Computed values

PBE+U gives KFe3Al8O17 (Cm) a total magnetic moment per atom of 0.17 Bohr magnetons per atom.
GGA-PBEsol predicts that HfVO4 (Pc, #7) (ferromagnetic (001) sheets with alternating magnetization) has a volume per atom of 10.4 Å³/atom.
r²SCAN predicts that Sr2V4O9F2 (C2/m, #12) has a largest atomic spin magnetic moment of 0.980 μB.
HSE06+D3(BJ) predicts that ordered WSe1.25S0.75 (Cm, #8) has a calculated band gap of 1.33 eV.
DFT-LDA gives orthorhombic MgSiN2 (Pna21) (+3% biaxial strain in the (010) plane) a volume per atom of 10.9 Å³/atom.
PBE+U gives Ba5V4AgO15 (R-3m, #166) a total magnetic moment per atom of 0.04 Bohr magnetons per atom.
DFT-LDA gives a free-standing 2D crystal of W2SnS5Se (remark: doubtful) an EA of 5.58 eV.
GGA-PBEsol predicts that Co2ZrSi2 (I4/mmm, #139) has a lowest Γ-point phonon frequency excluding acoustic modes (imaginary reported as negative) of 174.2 1/cm.
revPBE gives FeGeSSe (Pmc21) (remark: not the ground state; doubtful: it includes the strain energy of another functional's geometry) an E_form of 0.03 eV atom⁻¹.
GGA-PBE gives Ge2Bi2Te5 (Cm, #8) (remark: doubtful: the gap is so narrow that the bands may be inverted) a direction-averaged hole mass m_h (harmonic mean) of 0.288 mₑ.
rev-vdW-DF2 gives PtBrCl (Cc) (+1% biaxial strain in the (010) plane) a length of lattice vector a of 12.29 angstrom, a unit-cell parameter b of 3.730 angstrom, a lattice parameter c of 6.898 angstrom, a density of 6.732 g/cm3, an average nearest-neighbor distance of 2.377 angstrom and a smallest first-neighbour distance of bromine of 2.439 angstrom.
r²SCAN predicts that Ge2Sb2S5 (Cm) has an E_form of -0.20 eV atom⁻¹.
SevenNet-0 (machine-learned potential) gives Ga2NP (P3m1) a volume per atom of 16.8 Å³/atom.
PET-OMat-S (machine-learned potential) predicts that PbRu2SnO6 (P4/mmm, #123) has a Hill shear modulus of 48.29 GPa, an aggregate Young's modulus Y (VRH) of 131.7 GPa, a C11 of 222.6 GPa, a C12 of 129.4 GPa, a C13 of 127.7 GPa and a C33 of 226.2 GPa.
GGA-PBEsol gives Co5Ge2Si3 (C2/m) (-0.75% biaxial strain in the (001) plane) a longest Ge–X distance (X = first-shell neighbor) of 2.720 angstrom and a relative change in the (001) interplanar spacing of 1.061 %.
GGA-PBEsol gives HfGe3Si2N8 (Pm, #6) (remark: doubtful) a direction-averaged hole mass m_h (harmonic mean) of 1.550 mₑ.
r²SCAN predicts that ordered PbHf0.5Ti0.5O3 (P4mm, #99) has a calculated minimum vertical band gap of 3.308 eV.
Experiment gives CaS (Fm-3m) a volume of 23.03 Å³/atom (diffraction). GGA-PBEsol predicts that rock-salt calcium sulfide (Fm-3m, #225) has a volume per atom of 22.3 Å³/atom.
LDA+SOC predicts that TiS2 (titanium disulfide) (P-3m1, #164) has a mean density of states in a window of roughly ±0.2 eV centred on E_F of 0.207 states/eV per atom and a mean Fermi velocity ⟨v_F⟩ of 3.540 10⁵ m/s.
SevenNet-0 (machine-learned potential) gives ordered Mg2Ge0.5Si0.5O4 (I-4, #82) an E_form of -2.57 eV atom⁻¹.
PET-MAD-S 1.6 (machine-learned potential) predicts that CSi7 (Pm, #6) has a volume per atom of 17.3 Å³/atom.
Experimentally, In (A6 (tetragonal), I4/mmm) has a longitudinal speed of sound of 2460 m/s. Experimentally, In (I4/mmm) has a Poisson's ratio of 0.45 (298 K) and a transverse speed of sound of 0.74 km/s (293 K). Experimentally, In (tetragonal, I4/mmm) has a Debye temperature of 109 K (approximate). PET-OMAD-S (machine-learned potential) predicts that In (R-3m) (remark: doubtful: it relaxed to a cell whose proportions differ from the given one's by over 8%) has a C44 of 5.08 GPa, a ν_VRH of 0.438, a polycrystalline longitudinal sound velocity of 2.554 km s⁻¹, a polycrystalline transverse sound velocity of 0.848 km s⁻¹ and a Debye temperature Θ_D from the average sound velocity of 97.47 K.
PBE0@PBE predicts that HfSnS2Se2 (P3m1) has a calculated band gap of 2.01 eV.
Measurements on In0.75Ga0.25P (P63mc) find a band gap of 1.6 eV (nanostructure, 10 K, photoluminescence assigned to band-to-band emission). PBE0@PBE predicts that ordered In0.75Ga0.25P (P-43m, #215) (-2.4% strain applied along the [110] axis) has a calculated minimum vertical band gap of 2.232 eV.